Simulation summary

Task: estimate the DFT (r2SCAN) result for metallic uranium (U) (Cmcm).
Answer: polycrystalline transverse sound velocity 2.460 km/s and θ$_{D}$^el 299.9 K
When U (Cmcm) is measured, the transverse speed of sound is 2.02 km/s and the Debye temperature is 246 K (orthorhombic (α), 0 K, from elastic constants).

Task: estimate the DFT-LDA result for MgTl2HfTe4 (P42/mcm) (remark: doubtful: it includes the strain energy of another functional's geometry).
Answer: enthalpy of formation -0.39 eV per atom

Q: What does hybrid DFT (HSE06) give for Ti5MnRh4 (P4/mmm)?
A: The theoretical E$_{g}$ is 0.00 eV.

Q: What does r2SCAN+D3(BJ) give for IrSnSe4 (P2/m)?
A: The average first-shell bond length around the Se site is 2.586 Å.

Q: What does PET-OMat-S (machine-learned potential) give for MnCrSi$_{2}$ (P2$_{1}$)?
A: The enthalpy of formation is -0.39 eV per atom.

Q: What does DFT (r2SCAN) give for Nb$_{8}$Co$_{4}$SnSb$_{3}$ (Cm) ((100) plane strained biaxially by -1.2%)?
A: The volume is 17.3 Å^3/atom.

Q: What does WC give for AgCuAl$_{2}$Se$_{4}$ (Amm2) (remark: doubtful: it includes the strain energy of another functional's geometry)?
A: The relative energy E$_{rel}$ (reference: I-42m ordering) is 9.053 meV atom⁻¹.

Task: estimate the mTASK result for krypton (Kr) (Im-3m) (remark: doubtful).
Answer: m$_{h}$* (harmonic average over directions) 3.997 m₀

Task: estimate the AM05 result for HfNbLiCuSn$_{4}$ (Pmm2) (remark: doubtful: it includes the strain energy of another functional's geometry).
Answer: enthalpy of formation -0.17 eV per atom

Q: What does DFT (PBEsol) give for CdHfPd$_{2}$ (Fm-3m)?
A: The stiffness matrix element C44 is 74.65 GPa, the isotropic Poisson ratio (VRH) is 0.386, the longitudinal wave velocity of the polycrystalline aggregate is 4.175 km/s, the polycrystalline transverse sound velocity is 1.801 km/s and the θ$_{D}$^el is 235.9 K.

Q: What does hybrid DFT (HSE06) give for Pb4S3Se (Amm2)?
A: The theoretical E$_{g}$ is 1.59 eV.

Q: What does DFT (r2SCAN) give for MnTiO3 (Pnma) (remark: not the ground state)?
A: The volume is 10.3 Å^3/atom.
As measured, MnTiO3 (R-3) has a volume of 10.89 Å³/atom (diffraction).

Task: estimate the hybrid DFT (HSE06) result for Mg$_{4}$La$_{4}$N$_{4}$SO$_{3}$ (Cm).
Answer: unit-cell edge length a 11.62 Å, unit-cell edge length b 7.686 Å, cell parameter along the c axis 8.272 Å, ρ 4.683 g/cm³, average nearest-neighbor distance ⟨d$_{NN}$⟩ 2.140 Å and lattice angle β of the conventional cell 130.7 degrees

Task: estimate the hybrid DFT (HSE06) result for zinc blende indium(III) antimonide (F-43m).
Answer: volume 35.0 Å^3/atom
When it is measured, the volume is 33.98 Å³/atom (diffraction).

Task: estimate the DFT (r2SCAN) result for NaNi2In2 (C2/m).
Answer: wavenumber of the lowest-lying optical phonon at the Brillouin zone centre (negative if imaginary) 101.4 cm^-1

Q: What does DFT (PBEsol) give for Nb$_{5}$WCo$_{4}$ (P4/mmm) (uniaxial [001] strain of -0.75%)?
A: The theoretical E$_{g}$ is 0.00 eV.

Task: estimate the hybrid DFT (HSE06) result for Ca$_{4}$Zn$_{2}$N$_{2}$BiSb (I4/mmm).
Answer: theoretical E$_{g}$ 0.00 eV

Q: What does DFT (r2SCAN) give for Sr$_{4}$Li$_{3}$AgTe$_{4}$F$_{4}$ (I-42m) (uniaxial [110] strain of -3%) (remark: doubtful)?
A: The m$_{h}$* (harmonic average over directions) is 0.568 m₀.

Q: What does hybrid DFT (HSE06) give for LaCsSe$_{2}$ (R-3m)?
A: The volume is 36.4 Å^3/atom.

Q: What does DFT (PBEsol) give for HfSiO4 (Cmmm)?
A: The θ$_{D}$^el is 661.7 K.

Task: estimate the hybrid DFT (HSE06) result for CaAl2Te4 (I422) (+1% biaxial strain in the (110) plane).
Answer: (110) out-of-plane strain -0.584 %

Task: estimate the PBEsol+D3(BJ) result for carbon dioxide (CO$_{2}$) (Pbcn) (6 GPa).
Answer: electron band mass 0.86 m₀

Q: What does DFT (r2SCAN) give for Sr$_{4}$CrFeO$_{6}$ (C2/m)?
A: The volume is 14.9 Å^3/atom.

Task: estimate the r2SCAN+rVV10 result for cubic perovskite BaNbO$_{3}$ (Pm-3m).
Answer: electronic DOS in a window of about ±0.2 eV centered on the Fermi energy 0.252 states/eV per atom